Computed values

According to r²SCAN, orthorhombic sodium silver phosphide Na₂AgP (#63) has a theoretical Eg of 1.0 eV.
According to r²SCAN, monoclinic K₃Sr₂SbO₆ (#12) has a r2SCAN high-frequency relative permittivity of 3.13.
At the r²SCAN level, orthorhombic molybdenum beryllium carbide Mo₄BeC₂ (#63) shows an atomic volume of 12 Å3/atom.
According to r2SCAN+rVV10, tetragonal ordered ZnTe₀.₈S₀.₂ (#82) (temperature: 300) has a c-axis κ_lat at 300 K from first-principles Boltzmann transport (r²SCAN) of 9.60 W m⁻¹ K⁻¹.
According to an optimally tuned hybrid with spin-orbit coupling, tetragonal copper indium telluride (#122) has a theoretical Eg of 0.9 eV. As measured, it has a band gap of 0.95 eV.
According to r2SCANh, orthorhombic sodium ditungstate (#36) has a net magnetization of 0.0 μ_B/atom.
According to isotropic Eliashberg theory in PBEsol, YPt2In (P63/mmc) has a Tc (isotropic Migdal–Eliashberg) of 0.2 K.
At the r²SCAN level, orthorhombic lithium tantalate(010) surface (#62) shows an E_vac − E_VBM of 5.5 eV.
According to r²SCAN, ReRu3 (P63/mmc) has a theoretical Eg of 0.0 eV.
At the r²SCAN level, the (11-21) surface of α-Zr (P63/mmc) shows a surface energy σ of 1.8 J m-2. Experiment gives Zr (α (hcp), P63/mmc) a mean surface energy of 1.9 J/m².
According to r²SCAN, RuC4O4 (Ibam) has a r2SCAN high-frequency relative permittivity of 3.57.
According to HSE, orthorhombic Mg₂InSbN₄ (#31) has a formation energy of -0.3 eV/atom.